First-principles data

| Compound | Symmetry | System | Functional | Remark | Result | measured |
|---|---|---|---|---|---|---|
| corundum-type In2O3 | R-3c | +1.5% shear strain between [1-100] and [0001] | DFT (LDA) | - | conduction-band effective mass 0.15 m_e | unstrained In2O3 (Ia-3): electron mass = 0.3 m_e (crystalline) |
| MnCoS2 | R-3m | +2% uniaxial strain along [0001] | DFT-PBEsol | - | average transverse strain -0.608 % | - |
| cubic AlLaO3 | - | - | DFT-PBEsol | - | V/N 10.8 Å^3/atom | volume = 11.08 Å³/atom (diffraction) |
| W3NbS8 | Cm | -1% axial strain in the [010] direction | GFN1-xTB (tight binding) | - | V/N 16.5 Å^3/atom | - |
| Al2NP | P3m1 | +2.4% strain along the [1-100] axis, no transverse cell relaxation | DFT-PBE | doubtful: the k-mesh, or the interpolation on it, may be too coarse; without LO-TO splitting | highest optical phonon frequency at Γ 623 1/cm | - |
| LiLaIn6 | P4/mmm | +3% uniaxial strain along [110], other dimensions held | DFT-PBEsol | doubtful: the k-mesh, or the interpolation on it, may be too coarse | nearest-neighbor distance averaged over all atoms 3.179 Å; shortest La–neighbor distance in the first coordination shell 3.286 Å | - |
| PtCo3Si8 | C2/m | - | PET-OMat-S (machine-learned potential) | - | formation energy from the elements -0.45 eV/atom | - |
| ZrWS2 | Pmm2 | -3% uniaxial strain along [010] | DFT-PBE | - | average DOS within approximately ±0.2 eV of the Fermi level 0.514 states/eV per atom; mean magnitude of the group velocity on the Fermi surface 4.685 10⁵ m/s; uniaxial stress (+ tensile, − compressive) -7.363 GPa | - |
| ordered InAs0.625Sb0.375 | Pmm2 | ordering with Pmm2 symmetry, 54% of pairs unlike | DFT-HSE06 | doubtful: it includes the strain energy of another functional's geometry | total-energy difference E − E(ordered Pm) 0.592 meV per atom | - |
| AlP | P-6m2 | - | DFT (LDA) | - | formation energy from the elements -0.14 eV/atom | AlP (F-43m): formation enthalpy = -39.8 kcal/mol (298 K) |
| Mn2ScYO6 | P-3m1 | - | DFT-PBEsol | not the ground state | total magnetic moment per atom 0.80 μ_B/atom | - |
| ZnHgMgS3 | P3m1 | under biaxial strain of -2.4% in the (0001) plane, other dimensions fixed | DFT (LDA) | - | calculated band gap 0.95 eV | - |